DFT results

* B3 ZnO, gallium on the zinc site, 1 of 16 replaced: GGA-PBE lattice constant a 4.626 Å, mean distance from the doped site to its 4 nearest neighbours 1.904 Å, change in volume per atom 0.620 %
* In3GaTeSe3 [P3m1, No. 156], antimony on the selenium site (site 1 of 3), 1 of 12 replaced: r2SCAN+D3(BJ) lattice constant a 4.065 Å, lattice constant c 16.91 Å, mean distance from the doped site to its 3 nearest neighbours 2.633 Å, change in volume per atom 0.887 %
* In2AlPAs2 [Cm, No. 8]: GGA-PBEsol lattice constant a 13.74 Å, lattice constant b 4.155 Å, lattice constant c 5.876 Å, density 4.786 g/cm³, mean distance to the nearest neighbour 2.458 Å, mean distance from Al to its 4 nearest neighbours 2.442 Å
* CdZnSeTe [P3m1, No. 156], phosphorus on the tellurium site (site 3 of 3), 1 of 9 replaced: GGA-PBE lattice constant a 4.310 Å, lattice constant c 21.63 Å, mean distance from the doped site to its 4 nearest neighbours 2.391 Å, change in volume per atom -2.324 %
* YNiSb [F-43m, No. 216]: r²SCAN lattice constant a 6.333 Å; vs experimental value: a = 6.312 Å (diffraction)
* Li [Im-3m, No. 229], hafnium at a substitutional site, 1 of 54 replaced: GGA-PBE lattice constant a 3.420 Å, mean distance from the doped site to its 8 nearest neighbours 3.031 Å, change in volume per atom -1.053 %
* CdCl2 [P-3m1, No. 164]: PBE+D3(BJ) lattice constant a 3.854 Å, density 4.056 g/cm³, mean distance to the nearest neighbour 2.652 Å, mean distance from Cd to its 6 nearest neighbours 2.652 Å; vs experimental value: CdCl2 (hexagonal, R-3m): density = 4.047 g/cm³ (298 K)
* RbLi2H3 [P-3m1, No. 164], magnesium on the lithium site, x_Mg = 12.5%: GGA-PBE lattice constant a 3.318 Å, lattice constant c 8.564 Å, mean distance from the doped site to its 6 nearest neighbours 2.077 Å, change in volume per atom 0.314 %
* HfTiN [Cmmm]: GGA-PBE lattice constant a 7.036 Å, lattice constant b 7.544 Å, lattice constant c 3.152 Å
* WGeSi [Cmcm, No. 63]: GGA-PBE lattice constant a 4.655 Å, lattice constant b 8.071 Å, lattice constant c 4.648 Å, density 10.82 g/cm³, mean distance to the nearest neighbour 2.650 Å, shortest distance between two atoms 2.649 Å
* CaCdF4 [Pmmn, No. 59], silver on the calcium site, 1 of 4 replaced: GGA-PBE lattice constant a 3.772 Å, lattice constant b 5.509 Å, lattice constant c 8.034 Å, mean distance from the doped site to its 8 nearest neighbours 2.406 Å, change in volume per atom 0.626 %
* SnMgO2, sheet: GGA-PBEsol lattice constant a 3.897 Å, mean distance to the nearest neighbour 2.046 Å, height between the outermost atoms 1.463 Å, mean distance from Mg to its 4 nearest neighbours 1.981 Å
* Fe5CoNi2 [Cmm2, No. 35]: GGA-PBEsol lattice constant a 2.924 Å, lattice constant b 3.847 Å, lattice constant c 15.42 Å, density 8.722 g/cm³, mean distance to the nearest neighbour 2.407 Å, shortest distance between two atoms 2.398 Å
* Hf2TiSnO8 [P2], N substituting for O (site 4 of 4), 1 in 32: GGA-PBE lattice constant a 5.591 Å, lattice constant b 5.593 Å, lattice constant c 5.954 Å, mean distance from the doped site to its 3 nearest neighbours 2.097 Å, change in volume per atom 0.458 %
* SnGeSi2O8 [C2, No. 5]: r²SCAN lattice constant a 7.113 Å, lattice constant b 7.089 Å, lattice constant c 7.184 Å
* TaNb3P4 [C2, No. 5], oxygen on the phosphorus site (site 3 of 3), 1 of 16 replaced: r²SCAN lattice constant a 4.686 Å, lattice constant b 11.37 Å, lattice constant c 4.685 Å, mean distance from the doped site to its 6 nearest neighbours 2.454 Å, change in volume per atom -1.761 %
* Sc6InAlC2 [P4/mmm, No. 123]: GGA-PBEsol lattice constant a 4.488 Å, lattice constant c 8.977 Å
* Al2NP [P3m1, No. 156], germanium on the phosphorus site, 1 of 9 replaced: r²SCAN lattice constant a 3.448 Å, lattice constant c 5.821 Å, mean distance from the doped site to its 4 nearest neighbours 2.339 Å, change in volume per atom 0.298 %
* Ti4Si3Ge [Fmmm, No. 69]: r²SCAN lattice constant a 7.317 Å, lattice constant b 7.610 Å, lattice constant c 8.509 Å
* Mn2HfTiO6 [R3, No. 146], zirconium on the hafnium site, 1 of 4 replaced: LDA lattice constant a 5.128 Å, lattice constant c 13.97 Å, mean distance from the doped site to its 6 nearest neighbours 2.096 Å, change in volume per atom 0.193 %
* InGaPSb [R3m]: GGA-PBE lattice constant a 4.287 Å, lattice constant c 21.42 Å, density 4.929 g/cm³, mean distance to the nearest neighbour 2.594 Å, shortest distance between two atoms 2.557 Å
* Ti3NbAl2C2 [P3m1, No. 156]: GGA-PBEsol lattice constant a 3.042 Å, lattice constant c 13.75 Å
* GaAlAs2 [F-43m, No. 216], tin on the aluminum site, x_Sn = 25%: GGA-PBEsol lattice constant a 11.49 Å, mean distance from the doped site to its 4 nearest neighbours 2.631 Å, change in volume per atom 3.817 %
* HfTiO4 [P21, No. 4]: GGA-PBEsol lattice constant a 4.935 Å, lattice constant b 5.026 Å, lattice constant c 5.106 Å, density 7.721 g/cm³, mean distance to the nearest neighbour 1.985 Å, β of the conventional cell 99.58 °; vs experimental value: HfTiO4 (Pbcn): density = 7.21 g/cm³
* Cd2SeTe [R3m, No. 160], mercury on the cadmium site (next to 1 Se and 3 Te), 1 of 14 replaced: r²SCAN lattice constant a 4.491 Å, lattice constant c 22.01 Å, mean distance from the doped site to its 4 nearest neighbours 2.776 Å, change in volume per atom 0.116 %
* SnGe7SSe7 [Pm, No. 6]: r2SCAN+rVV10 lattice constant a 4.544 Å, lattice constant b 3.819 Å, lattice constant c 22.01 Å
* Ga2BP3 [Cc, No. 9]: LDA lattice constant a 6.212 Å, lattice constant b 10.85 Å, lattice constant c 6.154 Å, density 4.111 g/cm³, mean distance to the nearest neighbour 2.085 Å, β of the conventional cell 108.7 °
* SiGe [Iba2]: GGA-PBEsol lattice constant a 6.769 Å, lattice constant b 6.770 Å, lattice constant c 6.770 Å, density 4.313 g/cm³, mean distance to the nearest neighbour 2.385 Å, shortest distance between two atoms other than H 2.372 Å
* GeSi5 [C2/m, No. 12]: GGA-PBE lattice constant a 16.99 Å, lattice constant b 3.898 Å, lattice constant c 7.798 Å, density 2.816 g/cm³, mean distance to the nearest neighbour 2.378 Å, β of the conventional cell 103.3 °
* Ga4P3As [R3m, No. 160], germanium on the phosphorus site (site 1 of 3), 1 of 12 replaced: GGA-PBEsol lattice constant a 3.888 Å, lattice constant c 38.30 Å, mean distance from the doped site to its 4 nearest neighbours 2.405 Å, change in volume per atom 0.811 %
* Ga3PAsSb [P3m1, No. 156], bismuth on the antimony site, 1 of 4 replaced: GGA-PBEsol lattice constant a 4.068 Å, lattice constant c 10.00 Å, mean distance from the doped site to its 4 nearest neighbours 2.637 Å, change in volume per atom 0.876 %
* In4AlGaP4As2 [P2], S substituting for As, 1 in 4: GGA-PBEsol lattice constant a 5.798 Å, lattice constant b 5.800 Å, lattice constant c 9.192 Å, mean distance from the doped site to its 4 nearest neighbours 2.621 Å, change in volume per atom 0.181 %